Calculated properties

PET-MAD-S 1.6 (machine-learned potential) gives CsCl-type HgLu (Pm-3m, no. 221) a Voigt–Reuss–Hill shear modulus of 30.35 GPa, an isotropic Young's modulus in the Voigt–Reuss–Hill (VRH) scheme of 80.35 GPa, an elastic stiffness constant C11 of 98.92 GPa, an elastic stiffness constant C12 of 64.54 GPa, an elastic stiffness constant C44 of 44.39 GPa and a ν (Hill average) of 0.324.

PBEsol gives AgCuAl3 (P3m1) (-2.4% biaxial strain in the (0001) plane, other dimensions held) a mean nearest-neighbor separation of 2.478 Å, a shortest Al–X distance (X in the first shell) of 2.417 Å and a maximum first-shell bond length around aluminum of 3.178 Å.

rev-vdW-DF2 gives Al₂N₅Sc₂Y (Immm, no. 71) a conduction-band effective mass of 0.32 m₀.

PBEsol predicts that an atomically thin sheet of InSbSe₂Te has a theoretical band gap of 0.61 eV.

WC predicts that an atomically thin sheet of Te₂Ti has a workfunction of 4.78 eV.

revPBE gives Al₄Rh (I4/m, no. 87) (remark: doubtful: it includes the strain energy of another functional's geometry) an E_form of -0.38 eV atom⁻¹.

PBEsol gives InGaAl4N6 (P3m1) (+0.75% biaxial strain in the (0001) plane) an average volume per atom of 11.5 Å^3/atom.

LDA (VWN) predicts that Y6ScGaN8 (R-3m) (remark: doubtful: the gap is so narrow that the bands may be inverted) has an orientationally averaged effective hole mass (harmonic average) of 0.452 m₀.

HSE06@PBE gives CO₄Si (P2₁, no. 4) ((001) plane strained biaxially by +2.4%) a theoretical band gap of 8.29 eV.

LDA predicts that Bi₂Ge₂Te₅ (R3m, no. 160) (uniaxial strain ε = -0.5% along [1-100]) (remark: doubtful: the gap is so narrow that the bands may be crossed or inverted) has a theoretical E_g (direct) of 0.315 eV.

As measured, NaNbO3 (Pbcm) has a volume of 11.89 Å³/atom (diffraction). LDA predicts that NaNbO₃ (Amm2, no. 38) has an average volume per atom of 12.1 Å^3/atom.

PBEsol predicts that GeIrRuSi (P4mm, no. 99) ((001) plane strained biaxially by +0.5%) has an average volume per atom of 13.4 Å^3/atom.

PET-OMAD-S+D3(BJ) (machine-learned potential) predicts that Nb₂PtS₁₀Sn₂ (Cm, no. 8) (sheared by +1.5% between the [001] and [010] axes) has a strain energy per atom of 0.536 meV atom⁻¹ and a shear stress of 0.591 GPa.

Experiment gives Ir (Fm-3m) a bulk modulus of 355 GPa (fcc, 300 K). PBEsol predicts that fcc Ir (Fm-3m) has a bulk elastic modulus of 387 GPa.

PBEsol gives O₆Pb₂SbSc (P4/mmm, no. 123) (P4/mmm configuration, 67% heteroatomic pairs) an average volume per atom of 13.3 Å^3/atom.

LDA predicts that Tl2CdSnTe4 (I-42m) (+1.5% uniaxial strain along [110], other dimensions held) (remark: doubtful) has a conduction-band effective mass of 0.17 m₀.